| Compound | Symmetry | Case | measured | Theory | Remark | Result |
|---|---|---|---|---|---|---|
| monoclinic sodium azide | - | at 3 GPa | NaN3 (C2/m): a = 6.211, b = 3.658, c = 5.323 Å (on the paper's own axes); NaN3 (hexagonal, R-3m) at ambient pressure: density = 1.846 g/cm³ (293 K) | PBEsol | - | lattice constant a 5.786 Å; lattice constant b 3.547 Å; lattice constant c 5.010 Å; density 2.140 g/cm³; mean distance to the nearest neighbour 1.479 Å; shortest distance from Na to its first shell of neighbours 2.377 Å |
| perovskite CaNiH3 | - | - | - | LDA | - | density of states within about 0.2 eV of the Fermi level 0.167 states/eV per atom |
| Ga2NP | P3m1 | -1.5% equibiaxial strain in (0001) | - | SevenNet-l3i5 (machine-learned potential) | - | volume 15.9 Å³/atom |
| indium gallium arsenide InGa2As3 | P3m1 | -0.8% equibiaxial strain in (10-10) | - | vdW-DF-C09 | - | energy relative to the unstrained cell 1.145 meV/atom; mean in-plane stress, positive in tension -0.954 GPa |
| InAlO3 | R-3c | - | - | vdW-DF-cx | - | lowest optical phonon at the zone centre (negative if imaginary) -116.0 cm⁻¹ |
| W2VN3 | Immm | on the lattice of Nb2VN3 | - | PBEsol | - | density of states within about 0.2 eV of the Fermi level 0.758 states/eV per atom; spin polarisation near the Fermi level 33.88 %; largest spin moment on one atom 1.395 μB |
| barium hafnium zirconium oxide Ba2HfZrO6 | P4/mmm | -0.8% equibiaxial strain in (110) | - | PBEsol | - | static dielectric constant 51.1 |
| perovskite cesium cadmium fluoride | - | - | longitudinal speed of sound = 4.226 km/s (cubic perovskite, 298 K, Hill average of single-crystal elastic constants, ultrasonic pulse), Debye temperature = 284.2 K (perovskite (cubic), 298 K, from elastic constants, from room-temperature elastic constants, Hill average) | SevenNet-0 (machine-learned potential) | - | longitudinal speed of sound in a polycrystal 4.014 km/s; transverse speed of sound in a polycrystal 2.105 km/s; elastic Debye temperature 262.4 K |
| MnSe2 | Pa-3 | - | - | SevenNet-0 (machine-learned potential) | - | volume 17.7 Å³/atom |
| hafnium vanadium nitride Hf3V2N5 | Immm | using the Hf3Zr2N5 cell parameters | - | PBEsol | - | density of states within about 0.2 eV of the Fermi level 0.552 states/eV per atom |
| lead zinc sulfide PbZnS2 | R-3m | at 2 GPa | - | HSE06 | - | calculated smallest direct gap 1.509 eV |
| carbon (C) | Fd-3m | - | band gap = 5.47 eV (diamond, 300 K) | HSE06@PBE | - | calculated band gap 5.28 eV |
| silver bifluoride (AgHF2) | R-3m | - | - | GW (G0W0 from PBE) | - | calculated band gap 4.55 eV |
| intermetallic CuAl | Pm-3m | using the NiAl cell parameters | - | EAM (force field) | - | bulk modulus 73 GPa |
| WMoS2Se2 | P3m1 | -3% equibiaxial strain in (0001) | - | LDA | - | energy relative to the unstrained cell 30.09 meV/atom; mean in-plane stress, positive in tension -9.360 GPa |
| CaCu5-type lanthanum pentanickel | - | +1% biaxial strain parallel to (0001), zero out-of-plane strain | - | CHGNet 0.3.0 (machine-learned potential) | - | energy relative to the unstrained cell 2.888 meV/atom; mean in-plane stress, positive in tension 3.053 GPa |
| Ga2AlSbAs2 | P3m1 | - | - | PET-OMat-S (machine-learned potential) | - | volume 25.7 Å³/atom |
| lithium tantalum niobium oxide Li2TaNbO6 | R3 | at 2.5 GPa | - | PBE | - | change in volume -3.037 % |
| gadolinium manganese antimonide GdMn2Sb2 | P-3m1 | - | - | WC | - | density of states at the Fermi level 1.781 states/eV per atom; spin polarisation near the Fermi level -74.75 %; largest spin moment on one atom 6.950 μB |
| NaBiHfTiO6 | F-43m | - | - | MACE-MPA-0 (machine-learned potential) | - | formation energy -2.59 eV/atom |
| chromium tantalum niobium oxide Cr2TaNbO8 | Imm2 | - | - | PBE+U | - | largest spin moment on one atom 2.446 μB |
| intermetallic Ni3CuIn2 | P-6m2 | at 3 GPa | - | PBEsol | - | lattice constant a 4.243 Å; lattice constant c 5.181 Å; density 9.646 g/cm³; mean distance to the nearest neighbour 2.492 Å; shortest distance from In to its first shell of neighbours 2.450 Å; longest distance from In to its first shell of neighbours 2.775 Å |
| Mg3CO | Cmme | at 16 GPa | - | PBE | - | lattice constant a 7.036 Å; lattice constant b 7.092 Å; lattice constant c 4.856 Å; density 2.766 g/cm³; mean distance to the nearest neighbour 2.119 Å; shortest distance from O to its first shell of neighbours 2.156 Å |
| α-mercuric iodide | P4_2/nmc | - | bulk modulus = 15.08 GPa (tetragonal, 293 K, adiabatic, Hill average of single-crystal elastic constants, ultrasonic pulse) | r2SCAN+D3(BJ) | - | bulk modulus 14 GPa |
| MgZn3SSe3 | Pm | +1% equibiaxial strain in (001) | - | r²SCAN | - | lattice constant a 8.100 Å; lattice constant b 4.047 Å; lattice constant c 11.16 Å; density 4.441 g/cm³; mean distance to the nearest neighbour 2.431 Å; shortest distance from S to its first shell of neighbours 2.356 Å |
| tantalum vanadium oxide TaVO5 | Pmm2 | - | TaVO5 (Pnma): volume = 16.19 Å³/atom (diffraction) | PBE | - | volume 13.3 Å³/atom |
| Ta2W2Se3STe4 | - | two-dimensional (2D) nanosheet | - | PBE | - | ionization potential 4.98 eV |
| KCNSe | Pbcm | - | - | r²SCAN | - | electron effective mass 0.84 m_e |
| SnGeO4 | Pnc2 | -1.5% biaxial strain in the (001) plane | - | revTPSS | - | electron effective mass 0.20 m_e |
| thallium gallium disulfide (TlGaS2) | - | two-dimensional (2D) nanosheet, ε_biax = +2% in plane | - | LDA | without LO-TO splitting | highest zone-center phonon 309 cm-1 |
| Al2CS | R3m | -3% biaxial strain parallel to (0001), zero out-of-plane strain | - | PBE | - | energy relative to the unstrained cell 26.66 meV/atom; mean in-plane stress, positive in tension -9.614 GPa |
| intermetallic AuCuIn | P3m1 | - | - | PBE | - | lattice constant a 4.483 Å; density 11.51 g/cm³; mean distance to the nearest neighbour 2.719 Å |